Calculations on a sheet of PdNb2S6 with PBE yield an electronic DOS in a window of about ±0.2 eV centered on the Fermi energy of 0.158 states/eV per atom.

Calculations on beta-silver orthovanadate with PBE yield an electron effective mass m* of 0.69 m0.

Calculations on Li3Fe3PdO8 in R-3m (+1.6% biaxial strain in the (0001) plane, other dimensions held) with PBEsol yield a magnetic moment of 0.98 μB per atom.

Calculations on trigonal HfSSe in P3m1 (-2.4% (0001) biaxial strain) with MACE-MPA-0+D3(BJ) (machine-learned potential) yield a mean atomic volume of 21.9 Å³ per atom.

With r2SCAN+rVV10, we obtain for tetragonal MgPbO2 in P4mm (remark: doubtful: it includes the strain energy of another functional's geometry) an E_form of -1.89 eV per atom.

Calculations on trigonal TiSiC2 in P3m1 (uniaxially strained by -0.5% along [0001]) with PET-MAD-S 1.6 (machine-learned potential) (remark: without LO-TO splitting) yield a highest-frequency Γ mode without LO–TO splitting of 789 cm^-1.

With GW (G₀W₀@PBE), we obtain for rhombohedral YInN2 in R-3m a calculated min. direct gap of 2.296 eV.

Calculations on body-centered cubic magnesium with PBEsol yield a mean atomic volume of 22.4 Å³ per atom. As measured, Mg (P63/mmc) has a volume of 23.79 Å³/atom (diffraction).

With PBEsol, we obtain for orthorhombic CdBiS2Cl in Pnma (-1% (100) biaxial strain) an E_strained − E_unstrained of 1.077 meV atom⁻¹ and a ⟨σ∥⟩ (tension positive) of -0.653 GPa.

With PET-MAD-S 1.6 (machine-learned potential), we obtain for orthorhombic In2Ga2SeTe3 in Fmm2 (remark: without LO-TO splitting) a highest-frequency Γ mode without LO–TO splitting of 250 cm^-1.

Calculations on trigonal ordered In0.5Al0.5N in P3m1 with SevenNet-0 (machine-learned potential) yield a mean atomic volume of 13.3 Å³ per atom.

Calculations on tetragonal Sr2HfNbO6 in P4/mmm with r2SCAN yield a bulk modulus B of 181 GPa.

Calculations on AgNO2 in Imm2 (+2.4% uniaxial strain along [100]) with rVV10 yield an electron effective mass m* of 1.70 m0.

Calculations on Co2Pt2SnSb in R3m with PBEsol yield an E_form of 0.01 eV per atom.

Calculations on triclinic Sr2FeB6O12 in P-1 with r2SCAN yield a highest spin magnetic moment among all atomic sites of 3.670 μB.

Calculations on orthorhombic Hg2MgSTe2 in Imm2 with PBEsol yield a mean atomic volume of 30.5 Å³ per atom.